DFT results

ordered Zn<sub>2</sub>Sn<sub>0.5</sub>Si<sub>0.5</sub>O<sub>4</sub> [I-4], using the Zn<sub>4</sub>GeSiO<sub>8</sub> cell parameters by rev-vdW-DF2 → calculated band gap 1.98 eV
α-tungsten by DFT-PBE → volume 16.0 Å³/atom; vs measured: volume 15.85 Å³/atom (diffraction)
W3Mo4 [Fmmm], +0.8% biaxial strain in the (001) plane by DFT-PBE → longest distance from W to its first shell of neighbours 2.771 Å, strain normal to the (001) plane -0.700 %
InAlO<sub>3</sub> [P6<sub>3</sub>/mmc] by DFT-PBEsol → elastic constant C33 318.1 GPa, elastic constant C44 114.9 GPa, Poisson's ratio (Hill average) 0.299, longitudinal speed of sound in a polycrystal 7.432 km/s, transverse speed of sound in a polycrystal 3.977 km/s, elastic Debye temperature 595.9 K
beta-NbRu by WC → density of states within about 0.2 eV of the Fermi level 1.521 states/eV per atom, mean Fermi velocity 3.212 10⁵ m/s
ordered In<sub>0.5</sub>Al<sub>0.5</sub>P<sub>0.25</sub>Sb<sub>0.75</sub> [Pmm2] by DFT-PBEsol → volume 29.3 Å³/atom
CoPt<sub>2</sub>Cu<sub>2</sub> [R3m], [11-20] axis strained uniaxially by +1.5% by EAM (force field) → volume 12.6 Å³/atom
δ′-NbN [P63/mmc], +2.4% biaxial strain in the (0001) plane, other dimensions held by DFT-PBEsol → calculated band gap 0.00 eV; vs measured: unstrained NbN (phase not stated): band gap 0 eV (a metal, no gap)